Computed values

Formula, Symmetry, Theory, Remark, Result, experiment
NbTi2MoN4, No. 123, MACE-MPA-0 (machine-learned potential), -, arithmetic mean of the Voigt and Reuss shear moduli 90.18 GPa; modulus of elasticity (Hill average) 242.6 GPa; elastic stiffness constant C11 417.8 GPa; elastic stiffness constant C12 310.3 GPa; elastic stiffness constant C13 120.0 GPa; elastic stiffness constant C33 435.9 GPa, -
ZrWTaC3, P3m1, PET-OMAD-S (machine-learned potential), -, arithmetic mean of the Voigt and Reuss shear moduli 162.7 GPa; modulus of elasticity (Hill average) 412.0 GPa; elastic stiffness constant C11 495.8 GPa; elastic stiffness constant C12 174.4 GPa; elastic stiffness constant C13 213.1 GPa; elastic stiffness constant C33 451.3 GPa, -
AgCu4Al5, C2/m, PET-OMat-S (machine-learned potential), -, arithmetic mean of the Voigt and Reuss shear moduli 52.25 GPa; modulus of elasticity (Hill average) 133.7 GPa; Poisson's ratio νH in the Hill approximation 0.280; longitudinal wave velocity of the polycrystalline aggregate 5.532 km/s; vt (polycrystal) 3.060 km/s; Debye temperature from elastic wave velocities 413.5 K, -
PbCd2I6, No. 160, MACE-MPA-0+D3(BJ) (machine-learned potential), -, arithmetic mean of the Voigt and Reuss shear moduli 7.91 GPa; modulus of elasticity (Hill average) 20.09 GPa; elastic stiffness constant C11 31.58 GPa; elastic stiffness constant C12 13.46 GPa; elastic stiffness constant C13 6.64 GPa; elastic stiffness constant C33 20.13 GPa, -
SrMnSn2, No. 139, MACE-MPA-0 (machine-learned potential), not the ground state, arithmetic mean of the Voigt and Reuss shear moduli 15.13 GPa; modulus of elasticity (Hill average) 39.49 GPa; elastic stiffness constant C11 58.77 GPa; elastic stiffness constant C12 20.84 GPa; elastic stiffness constant C13 28.02 GPa; elastic stiffness constant C33 37.65 GPa, -
2H-AlN, -, PBE+D3(BJ), -, arithmetic mean of the Voigt and Reuss shear moduli 122.3 GPa; modulus of elasticity (Hill average) 305.2 GPa; elastic stiffness constant C11 385.0 GPa; elastic stiffness constant C12 136.6 GPa; elastic stiffness constant C13 104.3 GPa, "shear modulus = 127 GPa (typical polycrystalline ceramic, density 3.23 g/cm3), Young's modulus = 310 GPa (hexagonal), C11 = 410 GPa (wurtzite, 300 K), C12 = 149 GPa (wurtzite, 298 K), C13 = 98.9 GPa (single crystal, 300 K)"
wurtzite SiGe, P63mc, PET-MAD-S 1.6 (machine-learned potential), -, arithmetic mean of the Voigt and Reuss shear moduli 49.00 GPa; modulus of elasticity (Hill average) 122.1 GPa; energy per atom referenced to the I-4m2 structure 22.62 meV/atom; Poisson's ratio νH in the Hill approximation 0.246; empirical-model Hv 7.400 GPa; longitudinal wave velocity of the polycrystalline aggregate 6.104 km/s, -
GaAl4As4P, R3m, MACE-MPA-0 (machine-learned potential), -, arithmetic mean of the Voigt and Reuss shear moduli 36.37 GPa; modulus of elasticity (Hill average) 95.28 GPa; elastic stiffness constant C11 139.9 GPa; elastic stiffness constant C12 60.19 GPa; elastic stiffness constant C13 50.18 GPa; elastic stiffness constant C33 151.0 GPa, -